Within rVV10, a neutral sulfur-on-selenium antisite defect in trigonal ordered MoSSe<sub>0.5</sub>Te<sub>0.5</sub> in P3m1, #156 (periodic cell with 24 atoms) is found to have a theoretical max. energy gap near E<sub>F</sub> of 0.249 eV and a theoretical energy gap between occupied and unoccupied states of 0.249 eV.
trigonal ordered MoSe<sub>1.5</sub>Te<sub>0.5</sub> in P3m1, #156 was studied in vdW-DF-cx, where its theoretical max. energy gap near E<sub>F</sub> equals 0.609 eV and its theoretical energy gap between occupied and unoccupied states equals 0.609 eV. When MoSe1.5Te0.5 (alloy, P63/mmc) is measured, the optical gap is 1.42 eV (1 layer, photoluminescence peak).
Within revPBE+D3(BJ), tellurium incorporated on the bromine sublattice in trigonal BiBr<sub>3</sub> in P-31m, #162 (16.7% Te doping) is found to have a theoretical max. energy gap near E<sub>F</sub> of 1.223 eV and a theoretical energy gap between occupied and unoccupied states of 0.452 eV.
A neutral indium-on-scandium antisite defect (site 2 of 2) in rhombohedral ordered Sc<sub>0.8</sub>In<sub>0.2</sub>N in R-3m, #166 (periodic cell with 30 atoms) was studied in HSEsol, where its theoretical max. energy gap near E<sub>F</sub> equals 1.627 eV and its theoretical energy gap between occupied and unoccupied states equals 1.627 eV.
Within DFT-HSE06, iodine incorporated on the sulfur sublattice in orthorhombic AlPS<sub>4</sub> in I222, #23 (25% I doping) (remark: doubtful: a missing or small moment may come from starting with too little spin, or none) is found to have a theoretical max. energy gap near E<sub>F</sub> of 2.215 eV, a theoretical energy gap between occupied and unoccupied states of 0.000 eV, a total spin moment per cell of 0.036 μB and a maximum local spin moment of 0.009 μB.
InAlN2 in P3m1 was studied in DFT-PBEsol, where its theoretical max. energy gap near E<sub>F</sub> equals 0.317 eV and its theoretical energy gap between occupied and unoccupied states equals 0.317 eV. In experiments on Al0.5In0.5N (alloy, wurtzite, P63mc), the optical gap is 2.56 eV (film, sputtered on sapphire, degenerate n-type 10^20-10^21 cm-3, Burstein-Moss shifted).
Within HSE06@PBE, a neutral gallium-on-aluminum antisite defect (site 2 of 2) in rhombohedral ordered Ga<sub>0.5</sub>AlIn<sub>0.5</sub>O<sub>3</sub> in R3, #146 (periodic cell with 40 atoms) is found to have a theoretical max. energy gap near E<sub>F</sub> of 4.869 eV and a theoretical energy gap between occupied and unoccupied states of 4.869 eV.
A neutral Al-on-In antisite (site 3 of 5) in In5AlP6 in P1 (24-atom cell) was studied in HSE06@PBE, where its theoretical max. energy gap near E<sub>F</sub> equals 1.823 eV and its theoretical energy gap between occupied and unoccupied states equals 1.823 eV.